Q: What does HISS give for PbBiO₂Cl (P2₁/m, no. 11)?
A: The calculated largest gap near E_F is 3.625 eV and the calculated gap between the highest occupied and lowest unoccupied levels is 3.625 eV.
When PbBiO2Cl (alloy, I4/mmm) is measured, the band gap is 2.4 eV (absorption edge in diffuse reflectance at ambient pressure).